ZnO (zinc oxide) (#216), uniaxial strain ∥ [110]: -2.4% / GGA-PBE / mean atomic volume 12 Å3/atom [experiment: unstrained ZnO (P63mc): volume 11.90 Å³/atom (298 K, diffraction)]
B2 RuAl (Pm-3m) / GGA-PBE / mean atomic volume 14 Å3/atom [experiment: volume 13.39 Å³/atom (diffraction)]
rock-salt BaS (Fm-3m) / revPBE / mean atomic volume 34 Å3/atom [experiment: volume 32.58 Å³/atom (diffraction)]
Nb / GGA-PBE / mean atomic volume 18 Å3/atom [experiment: volume 17.98 Å³/atom (diffraction)]
Nowotny–Juza LiCdAs / r2SCAN+rVV10 / mean atomic volume 20 Å3/atom
Ni-Ru-Al compound NiRuAl2 (#225) / GGA-PBE / mean atomic volume 13 Å3/atom
CaGaSnH (calcium gallium tin hydride) (#156) / GGA-PBE / mean atomic volume 21 Å3/atom [experiment: volume 20.68 Å³/atom (diffraction)]
AgRu3 (I4/mmm) / AM05 / mean atomic volume 14 Å3/atom